First-principles data

crystal  functional  result  measured
chalcopyrite CuGaS2  r²SCAN+D3  electronic dielectric constant 7.39  electronic permittivity 6.15 (chalcopyrite)
cubic PbF2  r²SCAN0  atomic volume 17.1 Å³/atom  volume 17.38 Å³/atom (diffraction)